Simulation summary

[an optimally tuned hybrid with spin-orbit coupling] sulvanite-type Cu3NbSe4, on the r2SCAN structure: theoretical band gap = 2.45 eV; vs observed: band gap 2.13 eV (optical)
[HSE06] cubic NiO (remark: of the electrons alone, at long wavelengths): refractive index = 2.26, birefringence = 0.000; vs observed: refractive index 2.27 (bunsenite, rock-salt, at 671 nm), size of the birefringence 0.003 (at 590 nm, thin layer, single antiferromagnetic domain below Néel temperature, optic axis [111], approximate)